Calculated properties

Task: estimate the PBEsol result for InGaY2N4 (space group P-42m).
Answer: conduction-band effective mass 0.22 m0

Task: estimate the PBE+D3(BJ) result for VPtTe4 (space group P2/m).
Answer: total magnetic moment per atom 0.27 Bohr magnetons per atom

Q: What does PET-MAD-S 1.6 (machine-learned potential) give for GeSi₃O₈ (space group C2/m) ((010) in-plane biaxial strain of +2.25%)?
A: The strain-induced change in total energy is 11.27 meV per atom and the mean in-plane normal stress in the tension-positive convention is 9.209 GPa.

As measured, unstrained NiBr2 (R-3m) has a volume of 24.21 Å³/atom (diffraction).
Q: What does PBE+D3(BJ) give for nickelous bromide (NiBr₂) (space group R-3m) ((0001) in-plane biaxial strain of +2.4%)?
A: The cell volume per atom is 23.9 Å^3/atom.

In the lab, PbFCl (P4/nmm) at ambient pressure shows a band gap of 5.2 eV (single crystal, reflection spectroscopy).
Task: estimate the GW (G₀W₀@PBE) result for matlockite PbFCl (at 6 gigapascals).
Answer: calculated Eg (direct) 5.422 eV

Experiment gives MnP (orthorhombic, distorted NiAs type (Pbnm setting), Pnma) a = 5.916 Å (single crystal, Pbnm setting, on the paper's own axes). Experiment gives unstrained MnP (Pnma) a density of 5.776 g/cm³ (X-ray).
Q: What does PBE give for B31 manganese monophosphide (-1.5% uniaxial strain parallel to [010])?
A: The a is 5.199 Å, the b is 3.107 Å, the lattice constant c is 5.864 Å, the density ρ is 6.024 g/cc, the mean distance to the closest neighbouring atom is 2.263 Å and the shortest P nearest-neighbour distance is 2.263 Å.

Task: estimate the r2SCAN result for SnHfPb₂O₆ (space group P4/mmm) (remark: doubtful).
Answer: hole effective mass mh* harmonically averaged over directions 1.635 m0

Q: What does WC give for rutile vanadium(IV) oxide (space group P4₂/mnm) (treated as non-magnetic) (remark: doubtful: it includes the strain energy of another functional's geometry)?
A: The energy relative to the ferromagnetically initialized configuration is 46.92 meV per V atom.

As measured, unstrained Na2SiO3 (Cmc21) has a refractive index of 1.52 (298 K, solid).
Task: estimate the PBEsol result for disodium metasilicate (Na₂SiO₃) (space group Cmc2₁) ((010) in-plane biaxial strain of -1%).
Answer: lowest zone-centre optic mode frequency (negative when imaginary) 135.4 cm⁻¹, ε∞ (isotropic average) 2.458 and mean long-wavelength refractive index 1.568

Q: What does PET-OMat-S (machine-learned potential) give for AlInSc₂N₄ (space group Pmmm) ((001) in-plane biaxial strain of +1.5%)?
A: The strain-induced change in total energy is 6.417 meV per atom and the mean in-plane normal stress in the tension-positive convention is 6.005 GPa.

Task: estimate the PBEsol result for Co₂Al (space group Fd-3m).
Answer: density ρ 6.862 g/cc, mean distance to the closest neighbouring atom 2.447 Å, a 6.545 Å and mean bond length between the Al site and its 16 nearest neighbours 2.744 Å

When unstrained Mg2SiO4 (forsterite, Pnma) is measured, the optical gap is 7.5 eV (single crystal, onset of absorption, possibly excitonic, band gap may be higher, optical transmission).
Task: estimate the HSE06@PBE result for Mg2SiO4 (space group Fd-3m) (-1% uniaxial strain along [001]).
Answer: calculated band gap 7.00 eV

Q: What does HSE06@PBE give for LaPb2TaO6 (space group C2/m) (+3% biaxial strain in the (001) plane)?
A: The calculated band gap is 2.77 eV.

Q: What does r2SCAN give for Ru4SbP (space group P4mm) (on the lattice of Ru4AsP)?
A: The mean distance to the closest neighbouring atom is 2.306 Å and the mean bond length between the Sb site and its 9 nearest neighbours is 2.638 Å.

Q: What does PET-OMAD-S (machine-learned potential) give for In₄AsPSb₂ (space group Pm) (-2% uniaxial strain parallel to [100])?
A: The strain-induced change in total energy is 1.387 meV per atom and the stress along the uniaxial loading direction (positive for tension) is -0.692 GPa.

Q: What does B3LYP give for Ag₂BrI (space group R3m)?
A: The calculated band gap is 2.48 eV.